compound; symmetry; case; functional; remark; average volume per atom [Å3/atom]; observed
PbHg₄Se₅; I4̄m2, No. 119; -; vdW-DF3-opt2; -; 31.7; -
Mg₂Pb₂SnSe₅; I4/mmm, No. 139; -; r2SCAN; -; 26.0; -
CdSc₂Zr; P4/mmm, No. 123; +1.5% biaxial strain in the (001) plane; PET-OMat-S (machine-learned potential); -; 23.3; -
Pb3Mg3SSe5; P3m1; -; PBEsol; -; 23.8; -
In₈Se₃; R3̄m, No. 166; -; rev-vdW-DF2; -; 27.1; -
CaLi₄P₂; Cmmm, No. 65; -; PET-MAD-S 1.6 (machine-learned potential); -; 18.3; -
YCd₂Al₂; I4/mmm, No. 139; -; PBEsol; -; 21.1; -
YLu₂Au₃; P4/mmm, No. 123; -; OFR2; -; 21.5; -
C₁₄H₈ClNO₂; P2₁2₁2₁, No. 19; -; HSE06+D3(BJ); doubtful: the cell isn't fully relaxed; 10.6; volume = 10.99 Å³/atom (294 K, diffraction)
ordered Sn₀.₅Si₀.₅P; I4̄2d, No. 122; -; r2SCAN+SOC; -; 21.7; -
ZrPdCuIn; F4̄3m, No. 216; -; PET-OMat-S (machine-learned potential); -; 17.4; -
lead sulfide; Pm3̄m, No. 221; at 1.5 GPa; r2SCAN; -; 23.5; PbS (Fm-3m) at ambient pressure: volume = 25.86 Å³/atom (120 K, diffraction)